First-principles data

crystal, space group, case, method, remark, result, observed
Fe7 In1 N2, Fm-3m, -, "Meep, on r2SCAN", -, dense-line contrast of the mask 92.6 %; two-pitch best-focus delta of the mask 9.5 nm, -
Sc2 Si1 Te1 (010), Cmcm, -, r²SCAN, -, work function 3.81 eV, -
Mg2HgS3, Cmc21, temperature: 300, r2SCAN+rVV10, -, "lattice contribution to the thermal conductivity at 300 K, maximized over direction (Boltzmann equation, r2SCAN functional) 2.88 W/(m·K); mean κ_lat at 300 K with no phonon–isotope scattering (r2SCAN phonon BTE) 2.18 W/(m·K); four-phonon scattering rate of heat-carrying phonons normalized to their total rate at 300 K (Boltzmann equation, r2SCAN functional) 27.3 %; r2SCAN BTE mean free path Λ_50 at 50% thermal conductivity accumulation at 300 K 9.7 nm; κ_L along a at 300 K (BTE, r2SCAN) 1.72 W/(m·K); b-axis lattice thermal conductivity at 300 K from the Boltzmann transport equation with r2SCAN 1.83 W/(m·K)", -
Hf3 N1 Sc1, P3m1, -, r²SCAN, -, cell volume per atom 18.3 Å^3/atom, -
O3-NaScO₂, R-3m, -, r²SCAN, -, cell volume per atom 11.6 Å^3/atom, volume = 11.77 Å³/atom (diffraction)
Y2CuGe4, Amm2, -, r2SCAN+rVV10, -, cell volume per atom 19.4 Å^3/atom, -
SnGeO4, I-4, -, r²SCAN, -, compression modulus 20 GPa, -
Cu2 S1 Se2 Si1, Cmc2₁, -, r²SCAN, -, "α_V/3 at 300 K (r2SCAN, full QHA) 12.2 ppm/K; fraction of the positive contribution to thermal expansion canceled by modes with negative Grüneisen parameters at 300 K (r2SCAN) 1 %", -
Al3 La2 Mg1, R-3m, -, r²SCAN, -, lowest principal value of ρ_e-ph at 300 K from r2SCAN with any correction for spin-orbit interaction 29.33 μΩ·cm, -
LiGaO2, Pna21, -, ensemble Monte Carlo (on r2SCAN's valleys corrected by HSE06), -, peak electron drift velocity 2.216 10⁷ cm/s; E-field to attain 90% of max. electron velocity 550 kV/cm; MC-simulated electron mobility μ_n along the applied field 230 cm2/V·s; average electron energy at 100 kV/cm 0.054 eV; transient electron drift velocity averaged over the initial 50 nm at 100 kV/cm 0.97 10⁷ cm/s; electron drift velocity v_d at E = 100 kV/cm 1.03 10⁷ cm/s, -
phenakite-type lithium selenate, -, -, Boltzmann equation in r2SCAN, -, "relative coherence contribution to the lattice thermal conductivity at 300 K (BTE, r2SCAN) 12.94 %; ratio of κ_L in the most conductive direction to that in the least conductive at 300 K (Boltzmann transport, r²SCAN) 1.60; smallest principal value of the lattice thermal conductivity tensor at 300 K calculated with the r²SCAN functional 3.51 W/(m·K); average phonon linewidth-to-frequency ratio at 300 K from the Boltzmann transport equation with r2SCAN 2.14 %; average κ_L at 300 K (BTE, r2SCAN) 4.21 W/(m·K)", -
Cu4 Li1 Th1, F-43m, -, r²SCAN, -, magnetic moment 0.00 μ_B/atom, -
Ni5 Rh4, I4/mmm, -, PBEsol, -, G-modulus 117 GPa; Young's modulus (Y) 303 GPa, -
Al4 As4 Hg1 S1, R3m, -, r²SCAN, -, G-modulus 38 GPa; Young's modulus (Y) 98 GPa, -
Heusler Co₂FeSn, -, -, r²SCAN, -, magnetic moment 1.50 μ_B/atom, "Co2FeSn (Fm-3m): saturation moment per atom = 1.295 μB (film, 5 K, magnetometry)"
beta-copper tetraborate, -, -, "r2SCAN+U, quasi-harmonic to first order", -, "α_V/3 (300 K, r2SCAN+U) 4.5 ppm/K; mean linear thermal expansion coefficient from 300 to 1000 K calculated with r2SCAN+U 6.8 ppm/K; average Grüneisen parameter at 300 K (r2SCAN+U) 1.03; isochoric thermal pressure coefficient γ_V at 300 K from r2SCAN with a Hubbard U correction 2.83 MPa/K; thermal expansion coefficient along the a axis at 300 K (r2SCAN+U) 3.8 ppm/K; axial thermal expansivity α_b (r²SCAN+U, T = 300 K) 6.5 ppm/K", -
Cl6 Cr1 Sc1, P-31c, -, Boltzmann equation in r2SCAN+U+rVV10, -, "relative contribution of phonon coherences to the lattice thermal conductivity at 300 K (BTE, r2SCAN+U) 5.00 %; mean relative phonon linewidth at 300 K (dispersion-corrected r2SCAN+U) 1.5 %", -
Mg1 O4 Te1, P2₁/c, -, HSE06, without LO-TO splitting, highest Γ-point phonon frequency 814 cm^-1, -
Be1 Cs1 Dy1 Te3, Cmcm, -, r2SCAN+rVV10, -, cell volume per atom 34.7 Å^3/atom, -
Ag4 Cd1 Sr1, P-6m2, -, G₀W₀@r2SCAN, -, hot-electron lifetime at 2 eV (G0W0) 5.65 fs; electron inelastic mean free path λ at 2 eV in the G0W0 approximation 3.7 nm; electron inelastic mean free path λ at 5 eV in the G0W0 approximation 1.1 nm; quasihole lifetime at 2 eV from one-shot GW 5.2 fs; inelastic mean free path (IMFP) of 2 eV holes from G₀W₀ 5.0 nm, -
Co6 Fe5 Mn1 (001), Immm, -, r²SCAN, -, surface formation energy 2.70 J/m², -
Ba2 O1 Sb2 Zn2, P6₃/mmc, -, "derived from AMSET without the carriers' screening of phonons (r2SCAN's bands fitted to HSE06's, with spin-orbit coupling), and from the phonons' Boltzmann equation (r2SCAN)", -, maximum p-type thermoelectric figure of merit at 600 K (κ_L scaled from 300 K) 0.2063, -
Co3 Ga9 Sm2, Cmcm, -, r²SCAN, -, ΔE_f -0.45 eV/atom, -
L10 CrPt, -, -, r²SCAN, -, ΔE_f -0.48 eV/atom, -